Simulation summary

AlB2-type VB2 (P6/mmm) (-0.75% uniaxial strain along [11-20]) was studied in PET-OMAD-S (machine-learned potential), where its volume per atom equals 7.6 A^3/atom. In experiments on unstrained VB2 (P6/mmm), the volume is 7.82 Å³/atom (diffraction). fcc La (Fm-3m) was studied in CHGNet 0.3.0 (machine-learned potential), where its volume per atom equals 37.7 A^3/atom. Experimentally, it has a volume of 37.13 Å³/atom (diffraction). BeSeTeZn (P3m1) was studied in GGA-PBEsol, where its volume per atom equals 22.1 A^3/atom. Within r²SCAN, D022 titanium trialuminide is found to have a volume per atom of 15.6 A^3/atom. Within PET-MAD-S 1.6+D3(BJ) (machine-learned potential), MgSSeZn (P3m1) (at 3 GPa) is found to have a volume per atom of 21.4 A^3/atom. Within r2SCAN+rVV10, antifluorite disodium sulfide (Fm-3m) is found to have a volume per atom of 22.8 A^3/atom. Experiment gives Na2S (Fm-3m) a volume of 23.39 Å³/atom (diffraction). Within r²SCAN, 3C-SiC (F-43m) (at 10 GPa) is found to have a volume per atom of 10.0 A^3/atom. When SiC (F-43m) at ambient pressure is measured, the volume is 10.35 Å³/atom (diffraction). Within GGA-PBEsol, wurtzite boron monophosphide (at 8 GPa) is found to have a volume per atom of 11.1 A^3/atom. Experiment gives BP (F-43m) at ambient pressure a volume of 11.68 Å³/atom (diffraction). Within GGA-PBEsol, magnesium zinc oxide (MgZnO2) (P-4m2) (ε_biax = -1.6% in the (100) plane) is found to have a volume per atom of 11.6 A^3/atom. Within DFT-LDA, lithium zinc phosphide (F-43m) (-1% [001] uniaxial strain) is found to have a volume per atom of 14.5 A^3/atom. In experiments on unstrained LiZnP (F-43m), the volume is 16.08 Å³/atom (diffraction). wolfram was studied in EAM (force field), where its volume per atom equals 15.8 A^3/atom. As measured, it has a volume of 15.85 Å³/atom (298 K, diffraction). sodium auride (Fd-3m) was studied in r²SCAN, where its volume per atom equals 19.7 A^3/atom. Within DFT-LDA, cesium sodium chloride (CsNa3Cl4) (Pm-3m) is found to have a volume per atom of 27.5 A^3/atom. Within RPBE, hafnium platinum silicide (HfPtSi) (F-43m) (ε_biax = -1.5% in the (111) plane) is found to have a volume per atom of 19.0 A^3/atom. Experimentally, unstrained HfPtSi (Pnma) has a volume of 15.91 Å³/atom (diffraction). Br2CsF (P4/mmm) (ε_biax = +1% in the (001) plane) was studied in r²SCAN, where its volume per atom equals 34.0 A^3/atom. B20 PtAl (P213) (at 2.5 GPa) was studied in DFT-LDA, where its volume per atom equals 14.0 A^3/atom. Within GGA-PBEsol, NbSiAs (P4/nmm) (-1% biaxial strain in the (001) plane) is found to have a volume per atom of 15.6 A^3/atom. Experimentally, unstrained NbSiAs (P4/nmm) has a volume of 16.04 Å³/atom (diffraction). Within optB88-vdW, BrI3Rb4 (Pm-3m) is found to have a volume per atom of 47.5 A^3/atom. IK3O (Pm-3m) (at 2 GPa) was studied in GGA-PBEsol, where its volume per atom equals 27.0 A^3/atom. Experimentally, IK3O (Pm-3m) at ambient pressure has a volume of 29.49 Å³/atom (diffraction). AlB2-type NbB2 (P6/mmm) (at 2 GPa) was studied in GGA-PBEsol, where its volume per atom equals 9.0 A^3/atom. Within GGA-PBEsol, hafnium zirconium carbide (Hf2ZrC3) (I4/mmm) is found to have a volume per atom of 12.4 A^3/atom. Within PET-MAD-S 1.6 (machine-learned potential), dolomite-type C2CdMgO6 (R-3) is found to have a volume per atom of 10.3 A^3/atom. As measured, it has a volume of 10.30 Å³/atom (diffraction). Ti2CuGa (P4/mmm) was studied in GGA-PBEsol, where its volume per atom equals 14.4 A^3/atom. ScNi (Pm-3m) was studied in DFT-LDA, where its volume per atom equals 14.6 A^3/atom. Experimentally, it has a volume of 15.94 Å³/atom (diffraction). hexagonal close-packed thallium metal (at 2 GPa) was studied in r²SCAN, where its volume per atom equals 28.6 A^3/atom. As measured, Tl (P63/mmc) at ambient pressure has a volume of 28.57 Å³/atom (297 K, diffraction). boron nitride (F-43m) (ε_biax = +3% in the (110) plane) was studied in GGA-PBEsol, where its volume per atom equals 6.2 A^3/atom. As measured, unstrained BN (F-43m) has a volume of 5.91 Å³/atom (diffraction). Within PET-MAD-S 1.6 (machine-learned potential), gallium(III) arsenide (ε_biax = -3% in the (001) plane) is found to have a volume per atom of 22.0 A^3/atom. When unstrained GaAs (F-43m) is measured, the volume is 22.59 Å³/atom (diffraction). hexagonal diamond elemental tin was studied in PET-OMAD-S (machine-learned potential), where its volume per atom equals 34.8 A^3/atom. In experiments on Sn (I41/amd), the volume is 27.05 Å³/atom (diffraction). Within r²SCAN, cubic dimagnesium silicide (+2.4% [111] uniaxial strain) is found to have a volume per atom of 21.5 A^3/atom. When unstrained Mg2Si (Fm-3m) is measured, the volume is 21.34 Å³/atom (diffraction). Within GGA-PBEsol, caesium auride (Pm-3m) (at 1.5 GPa) is found to have a volume per atom of 33.0 A^3/atom. Experimentally, CsAu (Pm-3m) at ambient pressure has a volume of 38.71 Å³/atom (diffraction). Al2AsP (P-4m2) was studied in DFT-LDA, where its volume per atom equals 21.1 A^3/atom. Within r²SCAN, GaAlP2 (P-4m2) is found to have a volume per atom of 20.6 A^3/atom.